Mg1 O6 Sn5, free-standing 2D crystal | PBE0@PBE | calculated Eg: 4.31 eV
rhombohedral Ag1 Al2 Ni1 in R3m, -3% (0001) biaxial strain | DFT-PBE | calculated Eg: 0.00 eV
anatase TiO2 in I41/amd | GW (G₀W₀@PBE) | calculated Eg: 3.56 eV [measured: band gap = 3.3 eV (anatase, 298 K, stated as direct)]
monoclinic Ga1 N8 Sc6 Y1 in Pm | DFT-HSE06 | calculated Eg: 1.09 eV
monoclinic Ge8 S1 Se7 in Cm, -2.25% uniaxial deformation along [010], cell otherwise fixed | rev-vdW-DF2 | calculated Eg: 0.53 eV
tetragonal Cl2 Sr1 in P42/mnm | GW (G₀W₀@LDA) | calculated Eg: 7.90 eV [measured: Cl2 Sr1 (Fm-3m): band gap = 7.5 eV]
cubic Ge4 Se1 Te3 in Pm-3m | DFT-PBE | calculated Eg: 0.00 eV
rock-salt CsCl in Fm-3m | DFT-HSE06 | calculated Eg: 6.16 eV [measured: CsCl (Pm-3m): band gap = 8.1 eV]
tetragonal Ag2 In1 Sn1 in P4/mmm | PBE+SOC | calculated Eg: 0.00 eV
tetragonal perovskite SrHfO3 | mBJ | calculated Eg: 5.60 eV [measured: SrHfO3 (cubic perovskite, Pm-3m): band gap = 6.1 eV]
rhombohedral Co1 F3 in R-3c | LDA+U | calculated Eg: 0.00 eV
orthorhombic Ge1 S2 Sn1 in Pmn21, shear strain of +1.8% between the [001] and [100] directions | rev-vdW-DF2 | calculated Eg: 0.74 eV
InGaAlP3 in P3m1, +1.2% shear strain between [1-100] and [0001] | DFT-PBE | calculated Eg: 0.98 eV
trigonal C2 Si1 Ti1 in P3m1 | HSEsol | calculated Eg: 1.82 eV
triclinic Ge2 O8 Si1 Sn1 in P-1, +0.5% (001) biaxial strain | GW (G₀W₀@PBE) | calculated Eg: 3.86 eV
vacancy-ordered double perovskite Cs2PtCl6 in Fm-3m, +1% [111] uniaxial strain | SCAN | calculated Eg: 2.43 eV [measured: unstrained Cs2PtCl6 (Fm-3m): optical gap = 2.16 eV (powder)]